crystal & symmetry & system & method & remark & result & observed \\
\hline
Mg2PdAg & P4/mmm & - & LDA (VWN) & doubtful & DOS within ~0.2 eV of EF 0.343 states/eV per atom; Fermi velocity averaged over the Fermi surface 8.840 10⁵ m/s & - \\
Ir2RhAl3 & Cmmm & +2% biaxial strain in the (001) plane & PBEsol+SOC & - & DOS within ~0.2 eV of EF 0.387 states/eV per atom & - \\
Cu2Hf & P6/mmm & (0001) plane strained biaxially by +2.25% & r²SCAN & - & DOS within ~0.2 eV of EF 0.499 states/eV per atom; Fermi velocity averaged over the Fermi surface 4.563 10⁵ m/s; mean in-plane stress σ∥ (positive = tensile) 4.995 GPa & - \\
Al4Co & I4/mmm & +2.25% [110]/[001] shear strain & r²SCAN & - & DOS within ~0.2 eV of EF 0.386 states/eV per atom; Drude plasma energy ħω_p averaged over directions 6.460 eV; (ρλ)_avg over directions 9.853 10⁻¹⁶ Ω m²; E_strained − E_unstrained 1.397 meV atom⁻¹; shearing stress 1.406 GPa & - \\
In3Ni2 & P-3m1 & (11-20) plane strained biaxially by +1% & PBEsol & - & DOS within ~0.2 eV of EF 0.332 states/eV per atom; E_strained − E_unstrained 1.914 meV atom⁻¹; mean in-plane stress σ∥ (positive = tensile) 1.824 GPa & - \\
PtNi & P4/mmm & in the RuPt lattice & v2-sregTM & - & DOS within ~0.2 eV of EF 1.273 states/eV per atom; Fermi velocity averaged over the Fermi surface 3.469 10⁵ m/s; spin polarisation of the electronic states near the Fermi level -67.05 %; largest local spin magnetic moment μ_spin 0.899 Bohr magnetons & unstrained Ni0.5Pt0.5 (alloy, Fm-3m): ordered moment = 0.28 μB (for Ni, magnetic diffuse neutron scattering) \\
L12 Pt3Ag & Pm-3m & +2.4% biaxial strain in the (001) plane & LDA & - & DOS within ~0.2 eV of EF 0.887 states/eV per atom; Fermi velocity averaged over the Fermi surface 4.308 10⁵ m/s; mean in-plane stress σ∥ (positive = tensile) 3.494 GPa & - \\
GaTi2N & R-3m & +0.75% [1-100]/[0001] shear strain & r²SCAN & - & DOS within ~0.2 eV of EF 0.404 states/eV per atom; Fermi velocity averaged over the Fermi surface 3.558 10⁵ m/s; E_strained − E_unstrained 0.230 meV atom⁻¹; shearing stress 0.761 GPa & - \\